{"compound": "Bi2TeSSe", "space_group": "Pm", "method": "optB88-vdW", "average electron effective mass [m0]": 0.15}
{"compound": "reidite (ZrSiO4)", "space_group": "I41/a", "method": "r²SCAN", "cell volume per atom [A^3/atom]": 9.9, "measured": "volume = 9.81 Å³/atom (diffraction)"}
{"compound": "orthorhombic BiNbTe4(100) slab", "space_group": "Pmn21", "system": "3.8-Å-thick slab", "method": "GGA-PBEsol", "avg. NN distance rNN [Å]": 2.669, "slab thickness between the outermost nuclei [Å]": 2.935, "shortest interatomic distance [Å]": 2.605}
{"compound": "cubic Fe", "space_group": "Fm-3m", "method": "GGA-PBE", "remark": "doubtful", "DOS within ~0.2 eV of EF [states/eV per atom]": 1.611, "Fermi velocity averaged over the Fermi surface [10⁵ m/s]": 3.764}
{"compound": "Ga5AlN6", "space_group": "R3", "method": "WC", "calculated maximum bandgap in the neighbourhood of the Fermi energy [eV]": 2.116, "calculated gap between the highest occupied and lowest unoccupied levels [eV]": 2.116}
{"compound": "orthorhombic TiVO4", "space_group": "Cmmm", "system": "neutral titanium vacancy defect, vs. pure elements, 24 atoms/cell", "method": "GGA-PBE", "ΔEf [eV]": 7.71}
{"compound": "tetragonal CrTiN2", "space_group": "P4/mmm", "system": "oxygen-for-nitrogen substitution (next to 2 Cr and 4 Ti), 1/16 substitution", "method": "GGA-PBE", "a-axis lattice constant [Å]": 2.980, "cell length c [Å]": 4.185, "doped-site bond distance d_avg, averaged over the 6 nearest neighbours [Å]": 2.188, "relative change in volume per atom [%]": 0.378}
{"compound": "HfZrSi2O8", "space_group": "I-4m2", "system": "neutral Zr-on-Si antisite (site 2 of 2), 36-atom cell, from the pure elements", "method": "AM05", "remark": "doubtful: it includes the strain energy of another functional's geometry", "ΔEf [eV]": 0.69}
{"compound": "Cs2PbCdBr3Cl3", "space_group": "Pmmm", "method": "GGA-PBE", "remark": "doubtful: it includes the strain energy of another functional's geometry", "ΔH_mix relative to Cs2PbCdBr6 (P4/mmm) and Cs2PbCdCl6 (P4/mmm) [meV atom⁻¹]": -2.151}
{"compound": "α-quartz GeO2", "space_group": "P3121", "system": "(0001) surface, 9.6 Å film", "method": "DFT-LDA", "remark": "doubtful: it includes the strain energy of another functional's geometry", "specific surface energy [J/m2]": 0.60}
{"compound": "monoclinic ScGaO3", "space_group": "C2/m", "method": "GGA-PBE", "remark": "doubtful: it includes the strain energy of another functional's geometry", "E_form [eV per atom]": -2.70}
{"compound": "Bi2Sb2SeTe5", "system": "neutral tellurium vacancy defect (site 3 of 5) in a sheet, vs. pure elements, 20 atoms/cell", "method": "r²SCAN", "remark": "doubtful: it includes the strain energy of another functional's geometry", "ΔEf [eV]": 1.90}